A silver dopant on a potassium site (AgK) in FeKO2 in I-42d (1-in-8 replacement) was studied in r²SCAN, where its total spin magnetic moment of the cell equals 0.000 μ_B and its maximum atom-resolved spin moment equals 3.644 μ_B.
A neutral tin monovacancy (VSn) in ordered Sn0.25Ge0.75 in Pmm2 (32-atom simulation cell) was studied in HSE06, where its theoretical ε(lowest unoccupied) − ε(highest occupied) equals 0.000 eV.
Within HSE06, the UCs2Br6(111) surface in Fm-3m (film thickness 19.1 Å) is found to have a CBM depth below vacuum of 3.18 eV.
the AgAuMg2(110) surface in Fm-3m (film thickness 4.6 Å) was studied in HSE06 (remark: doubtful: it includes the strain energy of another functional's geometry), where its specific surface energy equals 0.87 J/m².
In the lab, PdMgF6 (R-3) shows a volume of 12.06 Å³/atom (diffraction). PdMgF6 in R-3 was studied in r2SCAN+D3(BJ)-ATM, where its cell volume per atom equals 11.8 Å³ per atom.
Within r²SCAN, a nanosheet of Mn2TiS6 in C2/m (2 ML) is found to have a magnetic moment per atom of 0.67 μ_B/atom.
Within HSE06, Ca4MgTe5 in Immm (remark: doubtful: it includes the strain energy of another functional's geometry) is found to have an enthalpy of formation of -1.64 eV/atom.
Within r²SCAN, a neutral O vacancy (next to 1 Nb and 1 Ta) in Sr2TaNbO6 in P4/mmm (30-atom cell, from the pure elements) is found to have an energy of formation of 6.45 eV.
Pd3Ag7 in P-1 was studied in GGA-PBEsol, where its DOS near E_F (about ±0.4 eV) equals 0.315 states/eV per atom.
Ir6MnTi5 in P2/m was studied in r²SCAN (remark: not the ground state), where its DOS near E_F (about ±0.4 eV) equals 0.626 states/eV per atom, its spin polarization near the Fermi level equals -12.03 % and its maximum atom-resolved spin moment equals 3.981 μ_B.
CuAg4Mg5 in P4/mmm was studied in PET-OMat-S (machine-learned potential), where its enthalpy of formation equals -0.22 eV/atom.
A neutral carbon antisite on the germanium site (CGe) (site 3 of 6) in Ge6Si5C3 in Cm (28-atom simulation cell) was studied in LDA, where its DOS near E_F (about ±0.4 eV) equals 0.076 states/eV per atom.